First-principles data

Calculations on Pb2SSe (space group R-3m) with PBE yield a mean atomic volume of 28.5 Å3/atom.

With PET-OMAD-S (machine-learned potential), we obtain for β-NaGaO₂ a mean atomic volume of 13.3 Å3/atom. In experiments on it, the volume is 13.12 Å³/atom (diffraction).

With PET-MAD-S 1.6 (machine-learned potential), we obtain for Ge3N4 (space group I-43d) a mean atomic volume of 11.2 Å3/atom.

With SevenNet-0+D3(BJ) (machine-learned potential), we obtain for ordered WS₀.₅Se₀.₅Te (space group P3m1) (-1.5% (0001) biaxial strain) a mean atomic volume of 21.1 Å3/atom.

Calculations on K5Sr2As3 (space group I4/mmm) with MACE-MPA-0 (machine-learned potential) yield a mean atomic volume of 35.9 Å3/atom.

Calculations on Al₃P₂As (space group I-4m2) with PBEsol yield a mean atomic volume of 21.3 Å3/atom.

With PBE+D3(BJ), we obtain for InBi (space group P4/nmm) (-1.2% uniaxial strain parallel to [001]) a mean atomic volume of 29.6 Å3/atom. In experiments on unstrained InBi (P4/nmm), the volume is 29.88 Å³/atom (diffraction).

Calculations on NiCu2Al (space group F-43m) (at 1.5 GPa) with PET-MAD-S 1.6 (machine-learned potential) yield a mean atomic volume of 11.5 Å3/atom.

Calculations on Pb₄PtO₆ (space group R-3c) with SevenNet-l3i5 (machine-learned potential) yield a mean atomic volume of 17.9 Å3/atom.

With PBE+U, we obtain for Gd5AgS8 (space group I-4) a mean atomic volume of 21.4 Å3/atom.

With PET-OMat-S (machine-learned potential), we obtain for Fe₂CoNi (space group Fm-3m) (at p = 6 GPa) a mean atomic volume of 10.8 Å3/atom.

With r2SCAN+D3(BJ), we obtain for NaBiS2 (space group R-3m) a mean atomic volume of 23.3 Å3/atom.

With LDA, we obtain for Zn3InAlO6 (space group R3m) (+0.5% biaxial strain in the (0001) plane) a mean atomic volume of 11.2 Å3/atom.

With PBE+D3(BJ), we obtain for WSeS (space group P-3m1) (-1.2% uniaxial strain parallel to [1-100]) a mean atomic volume of 18.4 Å3/atom.

Calculations on ordered CsGeBr₁.₅I₁.₅ (space group Cm) with PBEsol yield a mean atomic volume of 37.5 Å3/atom.

With PBE+D3(BJ), we obtain for ordered W₀.₂₅Mo₀.₇₅S₁.₅Se₀.₅ (space group P-6m2) a mean atomic volume of 17.9 Å3/atom.

With PBEsol, we obtain for Ba₃P (space group P6₃/mcm) a mean atomic volume of 54.0 Å3/atom.

Calculations on Pt2Au2CdGe (space group P-6m2) with PET-OMat-S (machine-learned potential) yield a mean atomic volume of 17.5 Å3/atom.

Calculations on ordered CsCl₀.₅Br₀.₅ (space group Fm-3m) with r2SCAN yield a mean atomic volume of 38.1 Å3/atom.

With r2SCAN, we obtain for LaNiZnSi (space group Cmmm) a mean atomic volume of 18.9 Å3/atom.

Calculations on GaIn₂Sb₃ (space group P3m1) with PET-OMat-S (machine-learned potential) yield a mean atomic volume of 34.4 Å3/atom.

With PBE, we obtain for VN (space group P6₃mc) (+1% (0001) biaxial strain) a mean atomic volume of 10.8 Å3/atom. Measurements on unstrained VN (Fm-3m) find a volume of 8.79 Å³/atom (diffraction).

With r2SCAN, we obtain for Tl₂CdSe₂O₆ (space group R-3m) a mean atomic volume of 17.1 Å3/atom.

Calculations on ordered W₀.₅Mo₀.₅Al₅ (space group P312) with SevenNet-l3i5 (machine-learned potential) yield a mean atomic volume of 15.5 Å3/atom.